Simulation summary

Sc2ZnSe4 [Fd-3m, no. 227] / r2SCAN meta-GGA / B0: 69 GPa
Co4Mn3Ge [I4/mmm, no. 139] / r2SCAN meta-GGA / B0: 206 GPa
2H delafossite AlCuO2 / r2SCAN meta-GGA / B0: 188 GPa [measured: AlCuO2 (R-3m): bulk modulus = 200 GPa (high-pressure X-ray diffraction)]
GaPuSb2 [C2221, no. 20] / r2SCAN meta-GGA / B0: 62 GPa
InZnTi6 [P-6m2, no. 187] / r2SCAN meta-GGA / B0: 105 GPa
Ni8GeSi7 [P-1] / r2SCAN meta-GGA / B0: 176 GPa
ZnNi3Ti2 [P-3m1, no. 164] / r2SCAN meta-GGA / B0: 173 GPa
Sc2MgO4 [Pnma, no. 62] / r2SCAN meta-GGA / B0: 161 GPa
InZr3N2 [P63/mmc] / r2SCAN meta-GGA / B0: 169 GPa
Al3FeMn2 [P4/mmm, no. 123] / r2SCAN meta-GGA / B0: 119 GPa
SnMgCs2 [Cmcm, no. 63] / r2SCAN meta-GGA / B0: 11 GPa
Dy2FeGa6 [Fm-3m] / r2SCAN meta-GGA / B0: 89 GPa
La8GeP5 [I-4] / r2SCAN meta-GGA / B0: 66 GPa
Sc5GaTe4 [R-3m] / r2SCAN+rVV10 / B0: 67 GPa
Cd2ZnS3 [Imm2] / r2SCAN meta-GGA / B0: 66 GPa
GaCu3 [P63/mmc, no. 194] / r2SCAN meta-GGA / B0: 150 GPa
AlGaAg2Te4 [I-4, no. 82] / r2SCAN meta-GGA / B0: 47 GPa
wurtzite SiC / r2SCAN meta-GGA / B0: 228 GPa [measured: SiC (phase not stated): bulk modulus = 210 GPa (polycrystal, 298 K)]
Hg6BaNa [P-6m2, no. 187] / r2SCAN meta-GGA / B0: 28 GPa
ZnC4H2O4·2H2O [P21/c, no. 14] / r2SCAN+rVV10 / B0: 42 GPa
MgB2O4 [Pbcn, no. 60] / r2SCAN meta-GGA / B0: 72 GPa
HfFe2Si2 [Pbcm] / r2SCAN meta-GGA / B0: 171 GPa
CuGeAs2 [I-42d, no. 122] / r2SCAN meta-GGA / B0: 76 GPa
SrTa2Ir2 [I4/mmm] / r2SCAN meta-GGA / B0: 142 GPa
α-Ga4GeO8 / r2SCAN meta-GGA / B0: 176 GPa
CdBaO2 [Pnma, no. 62] / r2SCAN+rVV10 / B0: 99 GPa
AlPa3 [Pm-3m, no. 221] / r2SCAN meta-GGA / B0: 101 GPa
8H-ZnS / r2SCAN meta-GGA / B0: 78 GPa [measured: ZnS (phase not stated): bulk modulus = 77 GPa]
RbY(SeO3)2 [Pnma] / r2SCAN meta-GGA / B0: 29 GPa
Er6Al2Ge7 [C2/m] / r2SCAN meta-GGA / B0: 88 GPa
VTi3C4 [R-3m, no. 166] / r2SCAN meta-GGA / B0: 278 GPa
graphite (C) [P63/mmc, no. 194] / r2SCAN+rVV10 / B0: 165 GPa [measured: bulk modulus = 35.8 GPa (graphite, AB stacked, derived from measured elastic constants)]